[HSE12] AlFe2Zr2 (#71): volume = 15.9 Å³ per atom
[PBEsol] WAlSe4 (C2/m): lowest optical phonon at the zone centre (negative if imaginary) = 54.57 cm⁻¹
[MS-PBEl] L12 TiNi3 (Pm-3m): density of states within about 0.2 eV of the Fermi level = 0.339 states/eV per atom, mean Fermi velocity = 2.269 10⁵ m/s
[rigid-ion Morse (force field)] MgSiO3 post-perovskite (Cmcm), +2% uniaxial strain along [010]: volume = 8.8 Å³ per atom [lab value: unstrained MgSiO3 (Pbca): volume = 10.41 Å³/atom (diffraction)]
[revTPSS] magnesium telluride (#36): volume = 34.1 Å³ per atom [lab value: MgTe (P63mc): volume = 32.42 Å³/atom (diffraction)]
[r2SCAN] AlGa3N3Sb (#8), under biaxial strain of -1.2% in the (001) plane: longest distance from Sb to its first shell of neighbours = 2.473 Å, strain normal to the (001) plane = 1.513 %
[PET-OMAD-S (machine-learned potential)] baddeleyite (zirconium oxide): bulk modulus = 168 GPa [lab value: bulk modulus = 210 GPa (ZrO2 type, 7-coordinated)]
[HSE06] ordered Mg0.5Zn1.5Ni (#191) (remark: without LO-TO splitting): highest zone-center phonon frequency = 312 cm⁻¹
[PBEsol] Y4Sr3O9 (#146): calculated smallest direct gap = 3.670 eV
[DSH] HfMgSiO5 (#9), 4 GPa: calculated smallest direct gap = 8.123 eV
[PBEsol] Ba3CaFe2O9 (P-3m1) (remark: not the ground state): shear modulus (Hill average) = 74.08 GPa, Young's modulus (Hill average) = 185.1 GPa, elastic constant C11 = 234.8 GPa, elastic constant C12 = 82.93 GPa, elastic constant C13 = 72.69 GPa, elastic constant C33 = 189.1 GPa
[vdW-DF] Ga2Ir2La (#139): formation energy = -0.70 eV per atom
[HSE06] LiMgLaPd2 (F222): calculated band gap = 0.00 eV
[PET-MAD-S 1.6+D3(BJ) (machine-learned potential)] Mg2SrP2 (#164): volume = 22.8 Å³ per atom
[PBEsol] SbGaF6 (#148), lattice parameters set to SbAlF6 values (remark: without LO-TO splitting): highest zone-center phonon frequency = 565 cm⁻¹
[PBEsol] ordered Cs0.5Na0.5AuF4 (#44): hole mass (harmonic mean over directions) = 3.549 m_e